Compound & Symmetry & System & Functional & Remark & Result & lab value \\
\hline
CsAuTe2Se & C2/c & (001) surface, 11.4 Å film & PBEsol & - & electron affinity χ 3.70 eV & - \\
Ga2Te5 & I4/m, No. 87 & - & DD-r2SCANH & - & calculated largest Eg near the Fermi energy 1.601 eV; calculated highest occupied to lowest unoccupied eigenvalue gap 1.601 eV & Ga2Te5 (I4/m): smallest direct gap 1.36 eV (film, optical absorption corrected for scattering) \\
Pt2NiCuAl6 & Cm, No. 8 & (010) slab, thickness t = 4.1 Å & PBEsol & - & surface energy per unit area 1.60 J m⁻² & - \\
Mg5Pd4In4 & I4/m & - & r²SCAN & - & average volume per atom 19.8 Å3/atom & - \\
4H-ZnS & P63mc & Be substituting for Zn (site 1 of 2), 1 in 16 & MACE-MPA-0 (machine-learned potential) & - & energy of substitution -0.26 eV & - \\
Sr2RhCoSi2 & P-4m2, No. 115 & lead substituting for silicon, x_Pb = 25% & PBEsol & - & N(E) within ~0.4 eV of EF 0.620 states/eV per atom & - \\
Cd4SSeTe2 & P-4m2, No. 115 & neutral tellurium-on-selenium antisite, supercell size: 32 atoms, reference: pure elements & PBEsol & - & E_form 0.38 eV & - \\
Ti3MoSi4 & Cmc2_1, No. 36 & - & r²SCAN & - & N(E) within ~0.4 eV of EF 0.556 states/eV per atom & - \\
CoTeMoO6 & P2_12_12, No. 18 & - & PBEsol+DMFT & not the ground state & calculated VBM–CBM gap 2.36 eV & - \\
PdIn2 & Fddd, No. 70 & (010) slab, thickness t = 7.4 Å & r2SCAN+SOC & - & vacuum work function 4.23 eV & - \\
La6GaSb2 & P-62m, No. 189 & (10-10) slab, thickness t = 22.1 Å & SevenNet-l3i5 (machine-learned potential) & - & surface energy per unit area 0.43 J m⁻² & - \\
Ti3W2Zn & P4/mmm, No. 123 & (110) slab, thickness t = 4.5 Å & r²SCAN & - & average nearest-neighbor distance 2.560 Å; film thickness t from the outermost nuclear positions 2.253 Å; shortest interatomic contact 2.520 Å & - \\
Ti2CSb & R-3m, No. 166 & nitrogen substituting for carbon, sublattice concentration 1/7 & r²SCAN & - & N(E) within ~0.4 eV of EF 0.791 states/eV per atom & - \\
Sr2ZrMnO6 & Fm-3m & - & HSE06 & not the ground state & isotropic Poisson ratio (VRH) 0.246; polycrystalline P-wave velocity 7.682 km/s; isotropic aggregate VS 4.455 km/s; θD from elastic constants 638.0 K & - \\
Y3Se2 & R-3c, No. 167 & (10-11) slab, thickness t = 11.3 Å & r2SCAN+D3(BJ)-ATM & - & vacuum work function 2.99 eV & - \\
Ti4Ga2CN & P-3m1, No. 164 & lead substituting for titanium (next to 3 C), sublattice concentration 1/16 & rMS-RPBEl & - & N(E) within ~0.4 eV of EF 0.407 states/eV per atom & - \\